Simulation summary

formula	symmetry	system	theory	remark	theoretical bandgap [eV]	experiment
CdAlSbSe	R3m	-	LDA	-	0.4	-
Sr₂CaAl₃	P4/mmm	-	BLYP	-	0.0	-
TaVGe	P6̄2m	-	PBEsol+DMFT	-	0.0	-
Pb₃CdS₂Se₂	R3m	-1.5% uniaxial strain parallel to [112̄0]	r²SCANh+SOC	-	0.7	-
wurtzite BeO	P63mc	+0.75% biaxial strain in the (11-20) plane	HSE06	-	9.4	unstrained BeO (wurtzite, P63mc): band gap 10.6 eV
Hf₂TiRuN₄	P2/m	-	HSE03	-	0.0	-
SrNbNO₂	P4mm	-	LDA	-	1.6	SrNbNO2 (phase not stated): band gap 1.8 eV
ordered Ta₃Al₀.₅Ga₀.₅	Pm3̄	-	HSE06	-	0.0	-
Na2ScO6Br	R-3	-	HSE06	doubtful: two programs disagree under PBEsol	3.0	-
LuInTa2O8	Cm	-	r2SCAN	-	4.5	-
Ag₂CdSnSeSTe₂	Cm	-	r2SCAN	doubtful: the gap is so narrow that the bands may be crossed or inverted	0.0	-
TaIr	I4₁/amd	-	r²SCAN+rVV10	-	0.0	-